B1 ScS; optB86b-vdW; calculated bandgap 0.00 eV; vs experiment: band gap = 0 eV (a metal, no gap)
Mg2HgZnTe4 (Pmm2); WC; calculated bandgap 0.89 eV
YMnPb (P6$_{3}$/mmc, #194), at the lattice parameters of ScMnPb; HISS; calculated bandgap 0.00 eV
ordered NaCd$_{0.5}$Zn$_{1.5}$Al$_{0.5}$Ga$_{0.5}$O$_{4}$ (P1, #1); AM05; calculated bandgap 1.86 eV
Na2LiRhH6 (P-3m1), +1.6% biaxial strain in the (0001) plane, other dimensions held; TASK; calculated bandgap 4.32 eV
Pb3STe2 (P-3m1); evGW0@r2SCAN; calculated bandgap 0.95 eV
NaCaSeCl (R3m, #160); HSE; calculated bandgap 3.72 eV
LaPdGa2Si (Imm2); optB88-vdW; calculated bandgap 0.00 eV
LaGaIn$_{2}$O$_{6}$ (R$\bar{3}$, #148); GW (G0W0 from r2SCAN); calculated bandgap 4.23 eV
NiPtCu$_{8}$ (P2/m, #10); AM05; calculated bandgap 0.00 eV
Zr3Pd4Sb4 (I-42m); DD-r2SCANH; calculated bandgap 1.01 eV
LiLu$_{2}$RuO$_{6}$ (P2$_{1}$/c, #14), uniaxial strain ∥ [010]: -1.6%; HSE; calculated bandgap 2.22 eV
wurtzite GaAs, +6.75% [0001]/[11$\bar{2}$0] shear strain; LDA; calculated bandgap 0.32 eV; vs experiment: unstrained GaAs (phase not stated): band gap = 1.4 eV (n+ layer, rounded value)
6H-SiC, biaxially strained by +2% in the (11$\bar{2}$0) plane; DD-RSH-CAM; calculated bandgap 2.96 eV; vs experiment: unstrained SiC (6H, P63mc): band gap = 3.03 eV (0 K, indirect)
Sc$_{3}$Zr (Pm$\bar{3}$m, #221); rev-vdW-DF2; calculated bandgap 0.00 eV
ordered Sc$_{0.625}$In$_{0.375}$N (R$\bar{3}$m, #166); r2SCAN0; calculated bandgap 3.20 eV